| Crystal | Space group | Case | Theory | Volume [Å³ per atom] | lab value |
|---|---|---|---|---|---|
| SrAl2ZrO6 | R32 | - | SevenNet-0 (machine-learned potential) | 10.5 | - |
| Ta2NbSi6 | C222 | - | GGA-PBEsol | 14.4 | - |
| Pb2SrZr3O9 | P4/mmm | - | SevenNet-l3i5 (machine-learned potential) | 14.9 | - |
| MnFeNi | Imm2 | +2.4% biaxial strain in the (001) plane | MEAM (force field) | 12.1 | - |
| LuNbO4 | P-4m2 | at 8 GPa | r²SCAN | 10.8 | - |
| Al4As3PO16 | I-4 | - | PET-MAD-S 1.6 (machine-learned potential) | 16.2 | - |
| MnCoB4 | Pmm2 | -1.2% biaxial strain in the (001) plane | CHGNet 0.3.0 (machine-learned potential) | 7.7 | - |
| cotunnite HfO2 | Pnma | - | GGA-PBEsol | 9.8 | HfO2 (P21/c): volume = 11.53 Å³/atom (diffraction) |
| BaCaMg4Sb4 | P2/m | - | PBE+D3 | 30.1 | - |
| MgCdZn2S4 | Pm | - | GGA-PBEsol | 21.3 | - |
| BaZnSeTe | R3m | - | GGA-PBEsol | 29.1 | - |
| Mg4SnSiO8 | F-43m | - | SCAN | 10.3 | - |
| Si2SnGe | P31m | -2% biaxial strain in the (0001) plane | SevenNet-0 (machine-learned potential) | 24.0 | - |
| SnSi5C3Ge3 | P3m1 | +1% uniaxial strain along [0001] | GGA-PBE | 16.8 | - |
| In4NPAs2 | P-42m | at 1 GPa | PET-MAD-S 1.6 (machine-learned potential) | 23.7 | - |
| Cs2Pt3S2Se2 | Fmm2 | - | GGA-PBEsol | 27.5 | - |